DFT results

formula & space group & observed & method & result \\
\hline
Sr₅Si₂As₆ & Pbam & - & r2SCAN+rVV10 & mean Sr Bader volume 19.6 Å³; mean Si Bader volume 16.6 Å³; mean As Bader volume 36.1 Å³ \\
ordered Ba₀.₅Sr₀.₅ZrO₃ & P4/mmm & - & r²SCAN & mean Ba Bader volume 22.6 Å³; mean Sr Bader volume 17.5 Å³; mean Zr Bader volume 9.7 Å³; mean O Bader volume 14.3 Å³ \\
C12H12Cl3N2Sb & P-1 & - & r2SCAN+rVV10 & E_f -0.2 eV atom⁻¹ \\
C₁₄H₁₃IN₂O₅ & Cc & - & r2SCAN+rVV10 & electron effective mass along c 7.5 mₑ \\
Ne & Fm-3m & Ne (Fm-3m): band gap = 21.58 eV (at an unstated temperature, by optical transmission, on a film) & HSE & theoretical smallest direct gap 14.92 eV; theoretical electronic band gap Eg with SOC included 14.88 eV \\
Mn₂Pd₄GaSn & R3̄m & - & r²SCAN & d ln M/d ln V 0.26; bulk modulus (K) 145 GPa \\
SmNiGe₂ & Cmcm & - & r²SCAN & CIE 1976 lightness 74; CIELAB a* (+ red, − green) 2; color parameter b* 0.00; CIELAB chroma C* 2 \\
SrGaGe & P-6m2 & - & r²SCAN & mean atoms-in-molecules (AIM) charge on Sr 1.35 e; mean atoms-in-molecules (AIM) charge on Ga -0.36 e; mean atoms-in-molecules (AIM) charge on Ge -0.98 e \\
cubic nickel diphosphide & Pa3̄ & - & r²SCAN & interband ε2 at 3 eV 36; interband ε2 at 5 eV 11 \\
Au₂SnS₃ & Cmc2₁ & - & r2SCAN+rVV10 & electron band mass 0.52 mₑ \\
Zr₂CuAu & Pmma & - & r²SCAN & electric field gradient Vzz at Cu -1.71 ×10²¹ V/m²; quadrupole asymmetry parameter for copper 0.49; magnitude of the Cu quadrupole coupling constant 9.08 MHz; frequency of the uppermost Cu NQR line 4.72 MHz \\
Rb₂NpF₇ & C2/c & - & r²SCAN & electron effective mass along c 8.3 mₑ \\
InGaHfF6 & C2 & - & r2SCAN shifted to the HSE06 gap & refractive index for 589 nm light polarised parallel to the b-axis 1.70; 589 nm refractive index for polarization 38° off the c-axis 1.72; refractive index at 589 nm in a direction 40° from the a axis 1.75 \\
Rb₂CeAg₂Se₄ & C2/m & - & r2SCAN+rVV10 shifted to the HSE06 gap & theoretical absorption threshold measured from the band-gap energy 0.32 eV; direct absorption edge (α = 10 μm⁻¹) 2.02 eV; absorption coefficient at 589 nm from direct transitions 15 per μm; photovoltaic efficiency limit of a 0.5 μm film from direct optical transitions 20.1 % \\
BaMgGe₂ & Pnma & - & r²SCAN & unscreened free-electron (Drude) plasma energy 1.97 eV; smallest eigenvalue of the unscreened plasma frequency tensor 1.36 eV; energy of the lowest plasmon mode 11.93 eV; αs (opaque sample) 55 %; visible light transmittance of a 10 nm film 27 %; bandwidth of hyperbolic dispersion 0.00 eV \\
Y₃Mg₂Pd₃ & P6₃/mcm & - & r²SCAN & E_f -0.7 eV atom⁻¹ \\